formula, symmetry, case, method, remark, result, experimental value
Ag2SnSe2Te, "Cmc21, orthorhombic", -, MACE-MPA-0 (machine-learned potential), -, cell volume per atom 31 Å³ per atom, -
thortveitite-type Mn2V2O7, -, -2.4% biaxial strain in the (001) plane, MN15, -, maximum site-projected spin moment 4.551 μ_B; strain energy Es 5.160 meV/atom; mean in-plane stress (negative in compression) -2.303 GPa, "unstrained Mn2V2O7 (alpha, triclinic, P-1): ordered moment 5.19 μB (single crystal, for Mn, 4 K, single-crystal neutron diffraction refinement)"
Fe8Zn, "I4/mmm, tetragonal", -, PET-OMat-S (machine-learned potential), without LO-TO splitting, highest optical phonon frequency at Γ 276 cm^-1, -
ScAuSn5, P4/mmm, -, PET-OMAD-S (machine-learned potential), without LO-TO splitting, highest optical phonon frequency at Γ 162 cm^-1, -
ScSnIO6, "P312, trigonal", -, MS-B86bl, -, electron effective mass m* 0.60 m₀, -
C6H6S6, "P21/c, monoclinic", at 6 GPa, vdW-DF-cx, -, calculated lowest direct band-gap energy E_dir 2.154 eV, -
Li8ZrSnO8, "Amm2, orthorhombic", -, HSE06, doubtful, direction-averaged hole mass mh (harmonic mean) 4.731 m₀, -
ZrTaTi2Si4, Pmmm, -, r2SCAN, -, cell volume per atom 16 Å³ per atom, -
HfZr2N2, "Immm, orthorhombic", -, PBEsol, -, D(E) averaged from about 0.2 eV below to about 0.2 eV above EF 0.465 states/eV per atom; Hill-averaged shear modulus GH 108.4 GPa; VRH-averaged elastic modulus E 275.8 GPa; VRH Poisson's ratio 0.273; longitudinal sound velocity vl (polycrystalline) 6.149 km/s; vt (polycrystal) 3.439 km/s, -
Ge9C7, "P3m1, trigonal", -, r2SCAN+rVV10, -, E_f 0.8 eV atom⁻¹, -
Zr5Al4, "P63/mcm, hexagonal", -, MVS, -, calculated electronic band gap 0.0 eV, -
Mn2N, "P-31m, trigonal", spins 120° order, r2SCAN, -, D(E) averaged from about 0.2 eV below to about 0.2 eV above EF 0.476 states/eV per atom; maximum site-projected spin moment 3.036 μ_B, "Mn2N (orthorhombic, Pbcn): ordered moment 1.6 μB (for Mn, 120 K)"
CoTi2Cu2, "P-3m1, trigonal", -, PBEsol, -, ρ 7.127 g/cm^3; average nearest-neighbour interatomic distance 2.533 Å; cell parameter a 2.716 Å; c-axis length 10.28 Å; mean distance between the titanium site and the 12 closest atoms 2.657 Å, -
MoCuCo, "P21/m, monoclinic", -, PBEsol, -, D(E) averaged from about 0.2 eV below to about 0.2 eV above EF 0.508 states/eV per atom; Hill-averaged shear modulus GH 88.36 GPa; VRH-averaged elastic modulus E 236.9 GPa; VRH Poisson's ratio 0.341; longitudinal sound velocity vl (polycrystalline) 6.058 km/s; vt (polycrystal) 2.979 km/s, -
A15 V3Au, Pm-3n, +2% uniaxial strain along [110], LDA, -, D(E) averaged from about 0.2 eV below to about 0.2 eV above EF 1.794 states/eV per atom, -
SbTeSe3, "P21/m, monoclinic", at 4.5 GPa, r2SCAN+D4, -, optical reflectivity at a wavelength of 589 nm 53.47 %; n(589 nm) 4.546; extinction coefficient κ (λ = 589 nm) 2.885; n(193 nm) 0.962; extinction coefficient κ (λ = 193 nm) 1.766, -
HfPd2Te3Se3, "P3m1, trigonal", -, r2SCAN, -, D(E) averaged from about 0.2 eV below to about 0.2 eV above EF 0.313 states/eV per atom, -
Tl4SSe, "C2/m, monoclinic", -0.8% biaxial strain in the (010) plane, rVV10, -, D(E) averaged from about 0.2 eV below to about 0.2 eV above EF 0.064 states/eV per atom; strain energy Es 0.508 meV/atom; mean in-plane stress (negative in compression) -0.322 GPa, -
TiWInC, "P63mc, hexagonal", -, SevenNet-0 (machine-learned potential), -, Hill-averaged shear modulus GH 60.35 GPa; VRH-averaged elastic modulus E 159.7 GPa; C11 234.2 GPa; C12 96.60 GPa; C13 112.7 GPa; C33 244.4 GPa, -
Ti2W2Co2NiPt, "Cmmm, orthorhombic", +1% biaxial strain in the (001) plane, r2SCAN, -, cell parameter a 7.414 Å; unit-cell parameter b 7.627 Å; c-axis length 3.842 Å; ρ 12.77 g/cm^3; average nearest-neighbour interatomic distance 2.599 Å; shortest Pt nearest-neighbour distance 2.659 Å, -
CsMnO2, "Fd-3m, cubic", -, r2SCAN+rVV10, -, D(E) averaged from about 0.2 eV below to about 0.2 eV above EF 0.278 states/eV per atom; spin polarisation near the Fermi level 100 %; maximum site-projected spin moment 3.379 μ_B, -
Ga5AsSb4, "I-4, tetragonal", -, HSE12, -, calculated lowest direct band-gap energy E_dir 1.137 eV, "GaAs0.2Sb0.8 (alloy, F-43m): band gap 0.68 eV (polycrystal, 300 K, optical)"
VCrMnGe, "F-43m, cubic", "-3.6% uniaxial strain along [110], other dimensions held", r2SCAN, doubtful, D(E) averaged from about 0.2 eV below to about 0.2 eV above EF 0.535 states/eV per atom; ⟨vF⟩ 2.468 10⁵ m/s; spin polarisation near the Fermi level -99.28 %; maximum site-projected spin moment 1.778 μ_B; strain energy Es 18.53 meV/atom; stress along the uniaxial loading direction (positive for tension) -13.66 GPa, -
Ag3InP2O8, "C2/m, monoclinic", -1.5% biaxial strain in the (001) plane, DSH, -, calculated electronic band gap 4.4 eV, -
Zr2MnZn, "P4/mmm, tetragonal", at 5 GPa, mBEEF, -, D(E) averaged from about 0.2 eV below to about 0.2 eV above EF 0.695 states/eV per atom; ⟨vF⟩ 3.720 10⁵ m/s, -
zircon-type ScVO4, "I41/amd, tetragonal", +2% biaxial strain in the (001) plane, r2SCAN, -, strain energy Es 7.362 meV/atom; mean in-plane stress (negative in compression) 5.098 GPa, -
NbSiSe, "P4/nmm, tetragonal", -1.6% biaxial strain in the (001) plane, LDA, -, D(E) averaged from about 0.2 eV below to about 0.2 eV above EF 0.442 states/eV per atom, -
pyrochlore Lu2V2O7, -, at 4 GPa, r2SCAN, -, cell parameter a 9.860 Å; ρ 7.813 g/cm^3; average nearest-neighbour interatomic distance 1.980 Å; shortest O nearest-neighbour distance 1.923 Å; maximum first-shell bond length around oxygen 2.135 Å; ΔV/V -1.770 %, Lu2V2O7 (Fd-3m) at ambient pressure: a = 9.94 Å (powder XRD)
Na2BeGeP2, "P3m1, trigonal", -, SCAN, -, direction-averaged hole mass mh (harmonic mean) 0.715 m₀, -
BeZnSeTe, Pmm2, -3% biaxial strain in the (010) plane, r2SCAN, -, static dielectric constant 9, -
Pt5SSe8Te, "P3m1, trigonal", -, r2SCAN+D3(BJ), -, E_f -0.4 eV atom⁻¹, -
Mg2C3, Pnnm, -, HSE06, -, calculated electronic band gap 2.4 eV, -